Zr3N2 (space group R3m)
functional: r2SCAN+rVV10
cell volume per atom: 14.5 Å3/atom

MgCd2Te3 (space group P63mc)
functional: AM05
incompressibility: 35 GPa

orthorhombic Sr2BiNbO6 (space group #38)
functional: SevenNet-0+D3(BJ) (machine-learned potential)
remark: without LO-TO splitting
highest phonon wavenumber at q = 0 (without LO–TO splitting): 804 cm-1

monoclinic Sn6C5Ge (space group #8)
functional: PET-OMat-S (machine-learned potential)
E_form: 0.75 eV/atom

cubic TiO2 (space group #225), fixed ZrO2 cell
functional: PBEsol
average nearest-neighbour interatomic distance: 2.194 Å
average distance from the Ti site to its 8 nearest neighbors: 2.194 Å

tetragonal NiS (space group #131)
functional: PBEsol
softest optical mode frequency at q = 0 (negative if unstable): 147.9 cm-1

SrBaTi2O6 (space group Fm-3m)
functional: PBE
remark: doubtful: it includes the strain energy of another functional's geometry
E_form: -3.07 eV/atom

Co9PtNi2 (space group P4/mmm)
functional: EAM (force field)
incompressibility: 180 GPa

FeNiB2 (space group I-4m2)
functional: PBE
a: 2.954 Å
length of lattice vector c: 14.72 Å
volumetric mass density: 7.037 g/cm^3
average nearest-neighbour interatomic distance: 1.957 Å
distance from boron to the closest atom in its first coordination shell: 1.804 Å
maximum first-shell B–neighbour separation r_max: 1.804 Å

Ni3Cu3Sn2 (space group Pmm2)
functional: PBE
E_form: -0.08 eV/atom

cubic Ge5SiN8 (space group #216)
functional: PET-MAD-S 1.6 (machine-learned potential)
remark: without LO-TO splitting
highest phonon wavenumber at q = 0 (without LO–TO splitting): 879 cm-1

β-Mo2N
functional: PW91
remark: doubtful: it includes the strain energy of another functional's geometry
E_form: -0.41 eV/atom
observed: formation enthalpy -69.61 kJ/mol (powder, 298 K, combustion calorimetry)

tetragonal Sr2ZrSnO6 (space group #123), at a pressure of 6 GPa
functional: PBE0@PBE
calculated E_g^dir: 5.542 eV

4Hb-TaSe2 (space group P63/mmc), -2.4% biaxial strain in the (0001) plane
functional: PBE+D3(BJ)
a: 3.345 Å
length of lattice vector c: 24.79 Å
volumetric mass density: 9.372 g/cm^3
average nearest-neighbour interatomic distance: 2.579 Å
distance from tantalum to the closest atom in its first coordination shell: 2.577 Å
maximum first-shell Ta–neighbour separation r_max: 2.581 Å
observed: unstrained TaSe2 (2H, P63/mmc): density 8.66 g/cm³; unstrained TaSe2 (4H(b), P63/mmc): a = 3.46, c = 25.18 Å

orthorhombic Cu3Sn (space group #59), at a pressure of 6 GPa
functional: PBE
a: 4.295 Å
unit-cell edge length b: 5.409 Å
length of lattice vector c: 4.795 Å
volumetric mass density: 9.222 g/cm^3
average nearest-neighbour interatomic distance: 2.611 Å
distance from tin to the closest atom in its first coordination shell: 2.699 Å
observed: Cu3Sn (Pmmn): a = 4.32, b = 5.49, c = 4.74 Å (diffraction, on the paper's own axes); Cu3Sn (orthorhombic Cu3Ti type, Pmmn) at ambient pressure: density 8.9 g/cm³

quartz-type GaAsO4, +2% (0001) biaxial strain
functional: HSE06@PBE
calculated band gap: 4.84 eV

tetragonal Cr2CN (space group #123)
functional: r2SCAN
remark: not the ground state
density of electronic states g(E) within roughly 0.2 eV on either side of the Fermi level: 0.385 states/eV per atom
mean magnitude of the group velocity on the Fermi surface: 2.760 10⁵ m/s
spin polarization ratio near the Fermi energy: 66.43 %
maximum local spin moment: 2.339 μB

siderite (FeCO3), -1.6% (0001) biaxial strain
functional: LDA
density of electronic states g(E) within roughly 0.2 eV on either side of the Fermi level: 1.008 states/eV per atom
spin polarization ratio near the Fermi energy: -100 %
maximum local spin moment: 3.546 μB
observed: unstrained FeCO3 (calcite type, R-3c): ordered moment 5 μB (for Fe, neutron diffraction)

orthorhombic PtNiSi2 (space group #31), -2.4% (001) biaxial strain
functional: LDA
remark: doubtful
ΔE vs. the undeformed cell: 15.21 meV/atom

tetragonal Fe5Co2Ni3 (space group #123)
functional: PBEsol
a: 2.478 Å
length of lattice vector c: 17.54 Å
volumetric mass density: 8.841 g/cm^3
average nearest-neighbour interatomic distance: 2.473 Å
distance from cobalt to the closest atom in its first coordination shell: 2.464 Å
maximum first-shell Co–neighbour separation r_max: 2.486 Å

tetragonal Ga2AlAs2P (space group #119)
functional: PBE
single-crystal elastic constant C13: 47.38 GPa
single-crystal elastic constant C33: 109.0 GPa
single-crystal elastic constant C44: 54.47 GPa
VRH Poisson's ratio: 0.236
hardness (Vickers, empirical estimate): 6.558 GPa
aggregate compressional wave velocity V_P: 5.447 km/s

Al7P6As (space group R3m)
functional: PET-MAD-S 1.6 (machine-learned potential)
single-crystal elastic constant C44: 40.85 GPa
VRH Poisson's ratio: 0.253
hardness (Vickers, empirical estimate): 6.982 GPa
aggregate compressional wave velocity V_P: 7.389 km/s
shear sound speed (polycrystalline): 4.251 km/s
Debye temperature from elastic constants: 510.7 K

trigonal Mo2SSe3 (space group #164)
functional: GFN1-xTB (tight binding)
remark: doubtful: it relaxed to a cell whose proportions differ from the given one's by over 8%
cell volume per atom: 19.7 Å3/atom

monoclinic WMoO6 (space group #4), +2.4% (001) biaxial strain
functional: WC
ΔE vs. the undeformed cell: 4.094 meV/atom
half-trace of the in-plane stress tensor (compression negative): 2.545 GPa